{"formula": "ScNi", "sg": "Pm-3m", "xc": "r²SCAN+rVV10", "formation energy per atom [eV per atom]": -0.46, "experiment": "formation enthalpy -89.3 kJ/mol (give or take 0.024, by direct synthesis calorimetry)"}
{"formula": "Bi2HfMnO6", "sg": "R3", "xc": "r²SCAN+U", "crystal density [g/cm³]": 8.80, "signed distance to the hull of all other phases (positive above) [meV per atom]": 45}
{"formula": "Al2Mo2Nb3Re", "sg": "C2", "xc": "r2SCAN meta-GGA", "average interband ε2 from 800 to 2500 nm": 60.3, "volume-normalized absorption cross-section of a small spherical particle in water, averaged over λ = 700–1350 nm [μm² per μm³]": 3.8, "volume-normalized absorption cross-section of a small spherical particle in water, averaged over λ = 400–700 nm [μm² per μm³]": 9.6}
{"formula": "magnesium telluride (MgTe)", "sg": "P63/mmc", "case": "temperature: 300", "xc": "r²SCAN+rVV10", "κL,c(300 K) from DFT (r2SCAN) + phonon BTE [W m-1 K-1]": 2.59}
{"formula": "Ge5SeTe4", "sg": "R3m", "case": "temperature: 600, bands: hse06, carriers: electrons, doping: 19", "xc": "strained cells' stresses (r²SCAN+rVV10)", "P-wave modulus (AMSET input) [GPa]": 69}
{"formula": "GeNb2O6", "sg": "C2/c", "xc": "G0W0 with the Bethe-Salpeter equation (from r²SCAN)", "calculated G0W0+BSE optical gap [eV]": 2.91, "lowest direct exciton energy (G0W0+BSE) [eV]": 2.95, "S1 exciton binding energy on the G₀W₀ band structure [eV]": 0.33}
{"formula": "Bi3LuO6", "sg": "P31c", "case": "(20-21) surface", "xc": "r2SCAN meta-GGA", "remark": "perhaps lowered by a distortion", "γ_surf [J/m²]": 0.24}
{"formula": "GeO5Sb2", "sg": "Cmc21", "xc": "PBE0", "calculated smallest direct gap [eV]": 4.36, "crystal density [g/cm³]": 5.58, "signed distance to the hull of all other phases (positive above) [meV per atom]": 64}
{"formula": "Pd4ZnAl3", "sg": "R3", "case": "(01-12) surface", "xc": "r2SCAN meta-GGA", "γ_surf [J/m²]": 1.66}
{"formula": "As2O9Te2", "sg": "R-3c", "case": "(01-18) surface", "xc": "r2SCAN meta-GGA", "γ_surf [J/m²]": 0.70}
{"formula": "GeO4Ti", "sg": "P2/c", "case": "(11-1) surface", "xc": "r2SCAN meta-GGA", "ionization energy [eV]": 7.66}
{"formula": "Os3P3SeTe2", "sg": "P21/c", "xc": "HSE06 hybrid DFT", "calculated energy gap [eV]": 1.98}
{"formula": "tantalum diselenide (TaSe2)", "sg": "R-3m", "xc": "r²SCAN, for the best-conducting or the mean polarisation", "remark": "above a zero of ε1 at 2.40 eV that is too damped to count", "lowest plasmon energy (best-conducting or mean polarization) [eV]": 9.10}
{"formula": "Sc3MoO6", "sg": "R-3", "case": "(11-23) surface", "xc": "r²SCAN+U", "ionization energy [eV]": 4.76}
{"formula": "Sr2N", "sg": "R-3m", "case": "(10-14) surface", "xc": "r2SCAN meta-GGA", "work function [eV]": 2.32}
{"formula": "yttrium sulfide (Y2S3)", "sg": "P63/m", "case": "(21-30) surface", "xc": "r2SCAN meta-GGA", "γ_surf [J/m²]": 0.60}
{"formula": "indium oxide (In2O3)", "sg": "Ccce", "case": "temperature: 300", "xc": "Boltzmann equation in PET-MAD, on a structure that the potential relaxed and DFT didn't", "coherence (tunnelling) conductivity normalised to total κL at room temperature (BTE, MLIP force constants) [%]": 17.88, "4-phonon scattering normalised by total scattering for heat-transporting modes at room temperature (phonon Boltzmann equation, MLFF) [%]": 6.9, "phonon mean free path at 50% cumulative lattice thermal conductivity at room temperature (BTE, machine-learning potential) [nm]": 79.1, "phonon thermal conductivity along a at room temperature from the BTE with MLIP force constants [W m-1 K-1]": 4.43, "lattice thermal conductivity along the b axis at room temperature from the Boltzmann transport equation with a machine-learning potential [W m-1 K-1]": 4.62, "MLIP-based BTE lattice thermal conductivity along c at room temperature [W m-1 K-1]": 5.07, "experiment": "In2O3 (Ia-3): thermal conductivity 15 W/(m K) (single crystal, 300 K); In2O3 (cubic, Ia-3): thermal conductivity 13.09 W/(m K) (single crystal, 298 K)"}
{"formula": "CaMg2P2", "sg": "P-3m1", "xc": "r²SCAN with the gap of HSE06, with independent particles", "n_max at 532 nm": 2.98}
{"formula": "BCuF5", "sg": "P4/n", "xc": "r²SCAN+U+rVV10", "magnetic moment [Bohr magnetons per atom]": 0.00}
{"formula": "Rb3O", "sg": "P63/mcm", "xc": "r²SCAN+rVV10", "average volume per atom [Å³ per atom]": 53.1}
{"formula": "BaAuO2", "sg": "P4/mmm", "xc": "r2SCAN meta-GGA", "crystal density [g/cm³]": 8.96, "cohesive energy (E_coh) [eV per atom]": 4.35, "density of states at the Fermi level [per eV per atom]": 0.112}
{"formula": "alpha-cristobalite GeO2", "sg": "P41212", "case": "carriers: electrons, per-atom: 0.1", "xc": "r2SCAN meta-GGA", "Tc at 0.1 e/atom electron doping (r2SCAN) [K]": 8.6, "r2SCAN-based critical temperature for superconductivity in anisotropic theory under n-type doping of 0.1 electrons per atom [K]": 8.7, "r2SCAN electron-phonon coupling constant λ at a doping of 0.1 electrons per atom": 0.78, "logarithmic average phonon frequency ω_log at a doping of 0.1 electrons per atom in r2SCAN [meV]": 19.2}
{"formula": "Cu5Te4", "sg": "P4mm", "case": "start: r²SCAN", "xc": "G₀W₀@r²SCAN", "G0W0 electron lifetime at 2 eV [fs]": 11.8, "G₀W₀ IMFP for 2 eV electrons [nm]": 6.8, "G0W0 hole lifetime at 2 eV [fs]": 4.3, "G0W0 hole inelastic mean free path at 2 eV [nm]": 0.8, "G₀W₀ IMFP for 5 eV electrons [nm]": 1.4}
{"formula": "manganese germanium diarsenide (MnGeAs2)", "sg": "I-42d", "xc": "HSE06 hybrid DFT", "calculated smallest direct gap [eV]": 1.99}